r²SCAN+rVV10 run on orthorhombic Be₄PoSe₃ (Pmm2) finished: energy of formation = -0.69 eV/atom
r²SCAN+U run on triclinic Fe₈MoO₃(PO₄)(P₂O₇)₃ (P1) finished: bulk modulus = 106 GPa
r²SCAN+rVV10 run on orthorhombic Ag₂SnTeSe₂ (Cmc2₁) finished: volume = 29.2 Å³/atom
r²SCAN+U run on Co2Ga4O9 (C2/m) finished: density = 5.98 g/cm³
r²SCAN+U run on monoclinic La₁₅Cu₁₆AuO₄₈ (Cm) finished: energy of formation = -2.12 eV/atom
r²SCAN+rVV10 run on orthorhombic GeS2 (Fdd2) finished: volume = 25.4 Å³/atom; vs observed: volume = 24.82 Å³/atom (diffraction)
r²SCAN+rVV10 run on tetragonal AlGeSbO₆ (P4₂nm) finished: shear modulus = 141 GPa, Young's modulus = 353 GPa
r2SCAN meta-GGA run on KNa2PO4 (I-42m) finished: mean surface energy of the equilibrium shape = 0.49 J/m², share of the equilibrium shape on its main form of face = 98 %, flatness of the equilibrium shape = 1.11, elongation of the equilibrium shape = 1, sphericity of the equilibrium shape = 0.85, formation energy of a 5 nm particle = -2.321 eV per atom
r2SCAN meta-GGA run on rhombohedral KCa₄P₂Br₃ (R3̄m) finished: volume = 28.5 Å³/atom
r2SCAN meta-GGA run on theta-AlF₃ finished: volume = 11.7 Å³/atom; vs observed: volume = 11.63 Å³/atom (diffraction)
r2SCAN meta-GGA run on SrFe7Sc15InS32 (Cm) finished: largest atomic moment = 3.36 μB, magnetisation = 0.04 T, lead of parallel spins over the best other order = -22 meV per magnetic atom
r²SCAN+rVV10 run on NaIrS2 (R-3m) finished: volume = 17.5 Å³/atom
r2SCAN meta-GGA run on hexagonal YCo₃B₂ (P6/mmm) finished: density = 7.40 g/cm³, energy above competing phases = 34 meV/atom, cohesive energy = 5.52 eV/atom, states at Fermi level = 0.32 per eV per atom
r²SCAN+rVV10 run on tetragonal Ba₃Ir₄Ge₁₆(114) surface (I4/mmm) finished: surface energy = 1.00 J/m2
r2SCAN meta-GGA run on Hf4Fe4Ge7 (I4/mmm), neutral Fe vacancy, Fe-rich finished: defect formation energy = 1.01 eV
r2SCAN meta-GGA run on trigonal VCrSnSb (P3m1) finished: net moment = 0.00 μB/atom